[r2SCAN-L] Sc2In3Al2N7 (scandium indium aluminum nitride) (space group #107) (remark: doubtful: the gap is so narrow that the bands may be inverted): electron band mass = 0.31 m0
[DFT-r2SCAN] Na2CoSe2 (space group Ibam), spins parallel (remark: doubtful: the cell isn't fully relaxed): volume = 22.1 Å³ per atom
[SCAN] KCsH2Cl4 (space group #97): volume = 26.8 Å³ per atom
[OFR2] FeB4 (space group Pnnm), +2% uniaxial strain along [010]: volume = 7.2 Å³ per atom; vs expt.: unstrained FeB4 (Pnnm): volume = 7.28 Å³/atom (diffraction)
[MACE-MPA-0 (machine-learned potential)] Pd2Pt2GeSi3 (space group #6): modulus of rigidity (Hill average) = 57.00 GPa, polycrystalline Young's modulus (Hill) = 152.4 GPa, VRH Poisson's ratio = 0.337, longitudinal sound velocity v_l (polycrystalline) = 4.754 km s⁻¹, polycrystalline transverse sound velocity = 2.357 km s⁻¹, Debye temperature Θ_D from the average sound velocity = 316.7 K
[DFT-HSE06] Zr2Hf2PtSe10 (zirconium hafnium platinum selenide) (space group #156), -1.5% strain applied along the [11-20] axis: calculated smallest valence-to-conduction band gap at the same k-point = 1.490 eV
[TASK] S (space group #154), +4.5% biaxial strain in (11-20), no Poisson relaxation: hole effective mass m_h* harmonically averaged over directions = 1.483 m0
[DFT-PBEsol] AuIn5S4Se4 (space group P-42m) (remark: without LO-TO splitting): highest optical phonon frequency at Γ = 337 1/cm
[DFT-HSE06] MgCo3V4O12 (space group Im-3) (remark: doubtful: the run may have ended in a false, metastable or unconverged electronic or spin state): calculated band-gap energy = 0.00 eV
[DFT-HSE06] Ti10Zn8GaGe (titanium zinc gallium germanide) (space group #139): volume = 15.4 Å³ per atom
[PBEsol+SOC] La2SnO (lanthanum tin oxide) (space group #129): electronic density of states near the Fermi level (within about 0.2 eV) = 0.268 states/eV per atom
[DFT-PBEsol] Co-Ni-Ag compound CoNi12Ag3 (space group #123): unit-cell parameter a = 3.589 angstrom, unit cell dimension c = 14.32 angstrom, mass per unit volume = 9.780 g/cm³, mean nearest-neighbour (NN) spacing = 2.496 angstrom
[HSE06+D3(BJ)] CO2 (space group #15), at 6 GPa: electron band mass = 0.69 m0
[mBEEF] Y4PSe2Te (space group #10): reflectivity at 589 nm = 33.06 %, RI at 589 nm = 1.339, optical constant k at λ = 589 nm = 1.591, RI at 193 nm = 2.059, optical constant k at λ = 193 nm = 1.872
[SevenNet-l3i5 (machine-learned potential)] PbHfO3 (lead hafnium oxide) (space group #99): volume = 14.5 Å³ per atom; vs expt.: PbHfO3 (Pbam): volume = 14.10 Å³/atom (100 K, diffraction)
[DFT-PBEsol] Ni-Al compound Ni3Al (space group #65): electronic density of states near the Fermi level (within about 0.2 eV) = 0.928 states/eV per atom, modulus of rigidity (Hill average) = 76.43 GPa, polycrystalline Young's modulus (Hill) = 203.6 GPa, E − E(Pm-3m) = 73.46 meV per atom, VRH Poisson's ratio = 0.332, longitudinal sound velocity v_l (polycrystalline) = 6.280 km s⁻¹; vs expt.: Ni3Al (L1_2, Pm-3m): shear modulus = 77.8 GPa; Ni3Al (Pm-3m): Young's modulus = 200 GPa, Poisson's ratio = 0.305 (polycrystal, 298 K)
[DFT-PBEsol] Sc4SiSe3 (space group Cmmm) (remark: without LO-TO splitting): highest optical phonon frequency at Γ = 358 1/cm
[DFT-HSE06] Mn3AlTe6 (space group Pm), at 4.5 GPa (remark: doubtful: the run may have ended in a false, metastable or unconverged electronic or spin state): largest local magnetic moment (spin contribution) = 4.069 μB
[r2SCAN+SOC] Fe-Pt compound FePt5 (space group #123): magnetization M = 0.67 μB/atom
[DFT-HSE06] rhombohedral AlBiO3 (space group #161): calculated smallest valence-to-conduction band gap at the same k-point = 4.215 eV, hole effective mass m_h* harmonically averaged over directions = 1.865 m0
[DFT-r2SCAN] Be2Ge2PSbAs2 (space group #1), P1 ordered phase, 67% dissimilar pairs: volume = 20.5 Å³ per atom
[PET-OMAD-S+D3(BJ) (machine-learned potential)] CsSnBiBr6 (cesium tin bismuth bromide) (space group #162): E_form = -1.19 eV/atom
[PET-MAD-S 1.6 (machine-learned potential)] GeSeO (space group #144): volume = 21.1 Å³ per atom
[WC] MgHg2Zn3Te6 (magnesium mercury zinc telluride) (space group #156) (remark: doubtful: it includes the strain energy of another functional's geometry): E_form = -0.36 eV/atom
[PET-OMat-S (machine-learned potential)] Mo-Pt-Au compound MoPtAu (space group #65), same cell size and shape as MoPdPt: modulus of rigidity (Hill average) = 78.61 GPa, polycrystalline Young's modulus (Hill) = 214.7 GPa, VRH Poisson's ratio = 0.365, longitudinal sound velocity v_l (polycrystalline) = 4.590 km s⁻¹, polycrystalline transverse sound velocity = 2.113 km s⁻¹, Debye temperature Θ_D from the average sound velocity = 285.2 K
[rSCAN] Y2O2Te (space group #139), +2% biaxial strain in (110), no Poisson relaxation: hole effective mass m_h* harmonically averaged over directions = 0.442 m0, total energy per atom referenced to zero strain = 9.010 meV per atom, average in-plane stress (tensile positive) = 3.713 GPa
[DFT-PBEsol] Al2In2NAs3 (space group #38), shear strain of +6.75% between the [100] and [001] directions: total energy per atom referenced to zero strain = 11.35 meV per atom, shear stress σ_s = 2.537 GPa
[DFT-PBEsol] Mg-Pd-Al compound MgPd6Al (space group #123): single-crystal elastic constant C33 = 204.3 GPa, single-crystal elastic constant C44 = 83.86 GPa, VRH Poisson's ratio = 0.365, longitudinal sound velocity v_l (polycrystalline) = 4.889 km s⁻¹, polycrystalline transverse sound velocity = 2.255 km s⁻¹, Debye temperature Θ_D from the average sound velocity = 309.6 K
[DFT-HSE06] Sr2MoO5 (strontium molybdenum oxide) (space group #107), same cell size and shape as Ba2MoO5: calculated smallest valence-to-conduction band gap at the same k-point = 4.844 eV
[DFT-r2SCAN] Cu-Ga-Sn compound Cu2Ga2Sn (space group #164): volume = 17.4 Å³ per atom
[B3LYP] HgCuAgGeTe4 (space group #82): calculated band-gap energy = 0.48 eV
[DFT-PBEsol] TaVO5 (space group Pmc21), +1.5% biaxial strain in the (001) plane: total energy per atom referenced to zero strain = 1.276 meV per atom, average in-plane stress (tensile positive) = 1.283 GPa